DFT results

## C$_{7}$H$_{5}$N$_{3}$O$_{2}$ (P-1, triclinic)
r²SCAN+rVV10 results
volume per atom: 10.0 Å³/atom
measured: volume 10.74 Å³/atom (80 K, diffraction)

## Nb$_{2}$CoB$_{2}$ (Cmmm, orthorhombic)
DFT (r2SCAN) results
volume per atom: 11.4 Å³/atom

## Ba2ZnGa2 (C2/m)
DFT (r2SCAN) results
volume per atom: 29.4 Å³/atom

## Y$_{8}$Cu$_{7}$MgO$_{20}$ (P1, triclinic)
DFT (r2SCAN) results
volume per atom: 13.1 Å³/atom

## W5Mn (Cmmm)
DFT (r2SCAN) results
volume per atom: 15.4 Å³/atom

## MnNiAs$_{6}$ (C2/m, monoclinic)
DFT (r2SCAN) results
volume per atom: 18.6 Å³/atom

## BaIn$_{3}$Bi$_{3}$ (R-3, rhombohedral)
r²SCAN+rVV10 results
volume per atom: 35.8 Å³/atom

## Ba$_{2}$(O$_{2}$)F$_{2}$ (P2$_{1}$/c, monoclinic)
DFT (r2SCAN) results
volume per atom: 18.8 Å³/atom

## Nb4C3 (R3m)
DFT (r2SCAN) results
volume per atom: 12.5 Å³/atom

## CaY$_{3}$Ru (C2/m, monoclinic)
DFT (r2SCAN) results
volume per atom: 30.4 Å³/atom

## CaUNbO$_{6}$ (P-31c, trigonal)
r²SCAN+U results
volume per atom: 14.3 Å³/atom

## Ba$_{6}$RhO$_{2}$ (P-1, triclinic)
r²SCAN+rVV10 results
volume per atom: 43.9 Å³/atom

## Ag1 F5 Pu1 (#15)
r²SCAN+U results
volume per atom: 14.4 Å³/atom

## Li$_{2}$PrCoH$_{8}$ (P-3m1, trigonal)
DFT (r2SCAN) results
volume per atom: 8.4 Å³/atom

## Rh$_{5}$Ir$_{6}$Zn (Immm, orthorhombic)
DFT (r2SCAN) results
volume per atom: 13.9 Å³/atom

## Hf$_{2}$MnCo$_{2}$Al$_{5}$ (P4/mbm, tetragonal)
DFT (r2SCAN) results
volume per atom: 15.2 Å³/atom

## Cu$_{2}$PtGa (F-43m, cubic)
DFT (r2SCAN) results
volume per atom: 13.2 Å³/atom

## Sc$_{3}$Ir$_{4}$In (R-3m, rhombohedral)
DFT (r2SCAN) results
volume per atom: 16.5 Å³/atom

## Na$_{2}$TlYBr$_{6}$ (R3, rhombohedral)
r²SCAN+rVV10 results
volume per atom: 32.3 Å³/atom

## K$_{2}$VAs$_{2}$ (Ibam, orthorhombic)
r²SCAN+rVV10 results
volume per atom: 29.4 Å³/atom

## C15H11BrO (P-1)
r²SCAN+rVV10 results
volume per atom: 10.1 Å³/atom

## C$_{6}$H$_{4}$ClIO$_{2}$S (P2$_{1}$/c, monoclinic)
r²SCAN+rVV10 results
volume per atom: 13.7 Å³/atom
measured: volume 14.19 Å³/atom (93 K, diffraction)

## KCdSbTe$_{3}$ (P2$_{1}$/m, monoclinic)
r²SCAN+rVV10 results
volume per atom: 35.3 Å³/atom

## Ru$_{5}$GaGe$_{4}$ (P4/mmm, tetragonal)
DFT (r2SCAN) results
volume per atom: 13.6 Å³/atom

## ZrPt5Au2 (Fmmm)
DFT (r2SCAN) results
volume per atom: 16.4 Å³/atom

## CdPtF$_{6}$ (P-31c, trigonal)
DFT (r2SCAN) results
volume per atom: 13.7 Å³/atom
measured: CdPtF6 (R-3): volume 13.82 Å³/atom (diffraction)

## BaAmO$_{3}$ (Imma, orthorhombic)
DFT (r2SCAN) results
volume per atom: 16.7 Å³/atom

## Zr3FeAl3Ge2 (P-62m)
DFT (r2SCAN) results
volume per atom: 17.0 Å³/atom

## Nb$_{5}$Ni$_{4}$As$_{4}$ (I4/m, tetragonal)
DFT (r2SCAN) results
volume per atom: 14.5 Å³/atom

## Na2Cu3(SeO3)4·4H2O (P21/c)
DFT (r2SCAN) results
volume per atom: 11.1 Å³/atom
measured: volume 11.22 Å³/atom (296 K, diffraction)

## HfCoPtIn (F-43m, cubic)
DFT (r2SCAN) results
volume per atom: 16.8 Å³/atom

## Li$_{2}$Ba$_{3}$Cd$_{2}$As$_{4}$ (P-3m1, trigonal)
r²SCAN+rVV10 results
volume per atom: 27.0 Å³/atom